Simulation summary

In the lab, PdBi (P63/mmc) shows a volume of 22.04 Å³/atom (diffraction).
Q: What does r2SCAN give for PdBi [P63/mmc]?
A: The volume per atom is 23 Å^3/atom.